Simulation summary

PET-OMAD-S (machine-learned potential) run on CuPt-ordered GaAlAs2 (R3m), +1.2% uniaxial strain along [0001] finished: minimum optical phonon frequency ω_min at the Γ point (imaginary modes negative) = 62.30 cm^-1
PBE+D3 run on PbAlS2F (P4/mmm), +4.5% shear strain between [001] and [100] finished: strain energy Es = 6.092 meV per atom, shear component of the stress tensor = 2.443 GPa
PBEsol run on sinoite (Si2N2O), (001) plane strained biaxially by -4.5%, remaining dimensions unchanged finished: minimum optical phonon frequency ω_min at the Γ point (imaginary modes negative) = 204.9 cm^-1, ε∞ (isotropic average) = 3.528, mean long-wavelength refractive index = 1.878; vs measured: unstrained Si2N2O (Cmc21): refractive index 1.74 (at 589 nm, least principal value)
r2SCAN run on hexagonal VMoS4 (P-6m2), (0001)-plane biaxial strain: -3.6% finished: D(E) averaged from about 0.2 eV below to about 0.2 eV above EF = 0.119 states/eV per atom, spin polarisation in the vicinity of the Fermi level = -32.01 %, maximum local spin moment = 0.870 Bohr magnetons
HSE06@PBE run on triclinic Li2Cs2SiO4 (P-1), (100)-plane biaxial strain: -1.2% finished: computed Eg^dir = 5.670 eV
r2SCAN run on orthorhombic BeSrO2 (Cmcm) finished: crystal density = 4.790 g/cm3, avg. NN distance rNN = 1.895 angstrom, lattice parameter a = 3.122 angstrom, b = 10.89 angstrom, c = 5.247 angstrom, mean distance between the beryllium site and the 4 closest atoms = 1.716 angstrom
r2SCAN run on orthorhombic Cu3MnRb4F12 (Amm2) finished: maximum local spin moment = 4.430 Bohr magnetons
PBE run on orthorhombic W2O3S3 (Cmm2), external pressure of 2 GPa finished: D(E) averaged from about 0.2 eV below to about 0.2 eV above EF = 0.131 states/eV per atom